First-principles data

* Nb2Cr2CN [P4mm], (110) surface, 4.3 Å thick layer: PBE (remark: doubtful) D(E) averaged from about 0.2 eV below to about 0.2 eV above EF 0.556 states/eV per atom
* CoPd [R-3m]: PBE D(E) averaged from about 0.2 eV below to about 0.2 eV above EF 1.077 states/eV per atom, average band velocity magnitude at EF 3.595 10⁵ m/s, spin polarization ratio near the Fermi energy -74.89 %, maximum site-projected spin moment 1.891 μ_B [experiment: CoPd (phase not stated): ordered moment = 2 μB (for Co, neutron diffraction)]
* VW2, (001)-oriented slab, slab thickness ca. 13 Å, Miller indices {110} in the underlying cubic lattice, Re substitution at the outermost W positions: r2SCAN D(E) averaged from about 0.2 eV below to about 0.2 eV above EF 0.559 states/eV per atom
* PdPTe [Cm], (010) surface, 5.4 Å thick layer: PBEsol D(E) averaged from about 0.2 eV below to about 0.2 eV above EF 0.603 states/eV per atom
* NbMoCr2N2 [P4mm]: LDA D(E) averaged from about 0.2 eV below to about 0.2 eV above EF 0.433 states/eV per atom
* C11b TaNi2: PBE D(E) averaged from about 0.2 eV below to about 0.2 eV above EF 0.435 states/eV per atom, average band velocity magnitude at EF 4.198 10⁵ m/s
* GaBi, (110)-oriented slab, thickness ≈ 11 Å, As substituted for the outermost Bi: PBE+D3(BJ) (remark: doubtful) D(E) averaged from about 0.2 eV below to about 0.2 eV above EF 0.066 states/eV per atom
* hexagonal close-packed Ni, (10-10) surface, 10.6 Å thick layer: LDA D(E) averaged from about 0.2 eV below to about 0.2 eV above EF 1.925 states/eV per atom, spin polarization ratio near the Fermi energy -81.42 %, maximum site-projected spin moment 0.684 μ_B
* GeBiTe2 [P2/m]: PBE D(E) averaged from about 0.2 eV below to about 0.2 eV above EF 0.501 states/eV per atom, average band velocity magnitude at EF 7.770 10⁵ m/s
* TiSn2Se6 [R-3]: LDA D(E) averaged from about 0.2 eV below to about 0.2 eV above EF 0.474 states/eV per atom
* WRuO4, (010)-oriented slab, ~14 Å slab cut parallel to the {110} planes of the tetragonal parent structure: r2SCAN+SOC D(E) averaged from about 0.2 eV below to about 0.2 eV above EF 0.371 states/eV per atom
* Cu3Ni [Pm-3m]: PBE D(E) averaged from about 0.2 eV below to about 0.2 eV above EF 0.554 states/eV per atom
* Fe [Fm-3m], (110) surface, 9.6 Å thick layer: PBEsol (remark: doubtful) D(E) averaged from about 0.2 eV below to about 0.2 eV above EF 1.959 states/eV per atom
* SrGaAl [P-6m2], (11-20) surface, 10.9 Å film: PBEsol D(E) averaged from about 0.2 eV below to about 0.2 eV above EF 0.865 states/eV per atom
* Cr [Im-3m], (110) surface, 8.0 Å film: PBE (remark: doubtful) D(E) averaged from about 0.2 eV below to about 0.2 eV above EF 1.110 states/eV per atom
* 3R-NbS2: LDA D(E) averaged from about 0.2 eV below to about 0.2 eV above EF 0.927 states/eV per atom, average band velocity magnitude at EF 2.326 10⁵ m/s
* W2Mo5 [C2/m], (110) surface, 8.7 Å thick layer: PBE D(E) averaged from about 0.2 eV below to about 0.2 eV above EF 0.886 states/eV per atom
* MnBi [P63/mmc]: PBE D(E) averaged from about 0.2 eV below to about 0.2 eV above EF 0.477 states/eV per atom, spin polarization ratio near the Fermi energy 1.16 %, maximum site-projected spin moment 3.537 μ_B [experiment: ordered moment = 3.5 μB (single crystal, for Mn, 300 K, single-crystal neutron diffraction)]
* AlCu [R-3m]: revPBE D(E) averaged from about 0.2 eV below to about 0.2 eV above EF 0.304 states/eV per atom, average band velocity magnitude at EF 9.716 10⁵ m/s
* Au3Zn [Pm-3m], (111) surface, 4.6 Å thick layer: PBEsol (remark: doubtful: the k-mesh, or the interpolation on it, may be too coarse) D(E) averaged from about 0.2 eV below to about 0.2 eV above EF 0.451 states/eV per atom
* FeB4 [Pnnm], (001) surface, 6.0 Å thick layer: LDA (remark: doubtful) D(E) averaged from about 0.2 eV below to about 0.2 eV above EF 0.481 states/eV per atom
* D022-TiGa3, (100) surface, 7.5 Å thick layer: RPBE D(E) averaged from about 0.2 eV below to about 0.2 eV above EF 0.722 states/eV per atom
* B2 CoGa [Pm-3m], (110) surface, 8.1 Å film: MS2 D(E) averaged from about 0.2 eV below to about 0.2 eV above EF 0.558 states/eV per atom
* anti-CdI2-type Ti2O [P-3m1], (11-20) surface, 8.9 Å thick layer: PBE D(E) averaged from about 0.2 eV below to about 0.2 eV above EF 0.793 states/eV per atom